First-principles data

crystal & space group & case & method & volume per atom [A^3/atom] & expt. \\
\hline
Ir2Ge3 & P63/mmc & - & DFT-r2SCAN & 16.8 & - \\
ScPdGa & Pnma & - & DFT-r2SCAN & 17.2 & - \\
MoSi2-type Au$_2$Al & - & spin polarisation off & DFT-r2SCAN & 16.4 & - \\
Rh$_3$Sn & P6$_3$/mmc, #194 & - & DFT-r2SCAN & 15.1 & - \\
Ta$_3$Al$_2$Si$_4$ & C2, #5 & - & DFT-r2SCAN & 15.0 & - \\
9R-barium manganese trioxide & R$\bar{3}$m, #166 & - & r2SCAN+U & 13.0 & volume 12.93 Å³/atom (diffraction) \\
ZnSnF$_4$ & Pnna, #52 & - & r2SCAN+rVV10 & 13.5 & - \\
rhombohedral perovskite barium cerium oxide & - & - & DFT-r2SCAN & 17.2 & volume 17.32 Å³/atom (diffraction) \\
MnV$_2$O$_5$ & Cmcm, #63 & - & DFT-HSE06 & 11.3 & - \\
LiZn$_3$Ga & Cmcm, #63 & - & DFT-r2SCAN & 15.1 & - \\
Hf$_4$C$_3$O & Cmmm, #65 & - & r2SCAN+rVV10 & 12.2 & - \\
double perovskite Ba$_2$MgMoO$_6$ & - & - & DFT-r2SCAN & 13.3 & - \\
Mg$_2$In & P$\bar{6}$2m, #189 & - & DFT-r2SCAN & 22.6 & - \\
RbFe2P2 & I4/mmm & - & DFT-r2SCAN & 20.7 & - \\
Ta$_{15}$Rh$_{40}$Ge$_8$ & Cm, #8 & - & revTPSS & 14.5 & - \\
Sr4Sn11MoO16 & P1 & - & DFT-r2SCAN & 18.2 & - \\
SrPb2O3 & Pnma & - & DFT-r2SCAN & 21.0 & - \\
GeSb$_2$S$_4$ & R3m, #160 & - & vdW-DF-cx & 22.6 & - \\
Zr$_5$MnSb$_2$ & I4/mcm, #140 & - & DFT-r2SCAN & 21.5 & - \\
ordered Ba$_{0.25}$Sr$_{0.75}$ZrO$_3$ & P4/mmm, #123 & - & DFT-r2SCAN & 14.4 & - \\
Er$_2$PtS & Cmcm, #63 & - & DFT-r2SCAN & 21.1 & - \\
ordered Zr$_{0.4}$Ti$_{0.6}$GeO$_3$ & Pmm2, #25 & - & DFT-r2SCAN & 13.1 & - \\
Ta24W7Mn & Fmmm & - & DFT-r2SCAN & 17.3 & - \\
rubidium zinc phosphate & P2$_1$, #4 & - & DFT-r2SCAN & 15.3 & - \\
Pd$_2$ZrIn & Fm$\bar{3}$m, #225 & - & DFT-r2SCAN & 17.8 & - \\
TcFe$_{12}$ & R$\bar{3}$, #148 & - & DFT-r2SCAN & 11.9 & - \\
CaAg2O4 & I41/a & - & DFT-r2SCAN & 12.7 & - \\
FeCu2Al4 & I4/mmm & - & DFT-r2SCAN & 14.0 & - \\
VFe$_3$Si$_2$ & P$\bar{3}$m1, #164 & - & DFT-r2SCAN & 10.8 & - \\
Ag$_2$CuAsSe$_4$ & I$\bar{4}$2m, #121 & - & DFT-r2SCAN & 24.4 & - \\
UFeRh$_2$ & P4/mmm, #123 & - & DFT-r2SCAN & 15.8 & - \\
Cu$_3$AlS$_4$ & I$\bar{4}$2m, #121 & - & DFT-r2SCAN & 17.9 & - \\